Simulation summary

zinc-blende GaN in F-43m, +0.75% uniaxial strain along [001] | PBE0@PBE | calculated energy band gap: 3.35 eV; vs expt.: unstrained GaN (zincblende, F-43m): band gap = 3.3 eV (0 K)
CaMgF4 in Cmmm, +3.6% uniaxial strain along [100] | GW (G0W0@PBE) | calculated energy band gap: 10.46 eV
hexagonal Ni2Sn in P63/mmc, hexagonal | r2SCAN meta-GGA | calculated energy band gap: 0.00 eV
tetragonal PbSrZr2O6 in P4/mmm, tetragonal, at 12 GPa | mBJ | calculated energy band gap: 4.27 eV
fluorite thorium dioxide | HSE03 | calculated energy band gap: 5.88 eV; vs expt.: band gap = 5.5 eV (approximate)
orthorhombic ordered In0.5Al0.5N in Pmn21, orthorhombic, at 6 GPa | GW (G0W0@PBE) | calculated energy band gap: 1.99 eV; vs expt.: In0.5Al0.5N (alloy, wurtzite, P63mc): optical gap = 2.56 eV (film, sputtered on sapphire, degenerate n-type 10^20-10^21 cm-3, Burstein-Moss shifted)
rhombohedral gallium(II) sulfide in R-3m, rhombohedral | GW (G0W0@PBE) | calculated energy band gap: 2.40 eV; vs expt.: GaS (3-layer polytype, R-3m): band gap = 2.55 eV (film, room-temperature photoluminescence)
tetragonal LaScGa2O6 in I-42m, tetragonal | r2SCAN+rVV10 | calculated energy band gap: 3.59 eV
Cs3RbLi2In2Br12 in R3m, on the lattice of Cs3RbLi2In2Cl12 | HSE06@PBE | calculated energy band gap: 3.51 eV
monoclinic LiScAs2O7 in C2, monoclinic, -1.2% uniaxial strain along [100] | DFT (PBEsol) | calculated energy band gap: 3.64 eV
orthorhombic ordered Ge0.875Sn0.125 in Pmn21, orthorhombic | DFT (PBEsol) | calculated energy band gap: 0.00 eV; vs expt.: Ge0.875Sn0.125 (alloy, Fd-3m): band gap = 0.44 eV (film, 295 K, micro-photoluminescence peak of the direct band-edge emission)
Pb4SSe2Te in C2/m | LDA (VWN) | calculated energy band gap: 0.30 eV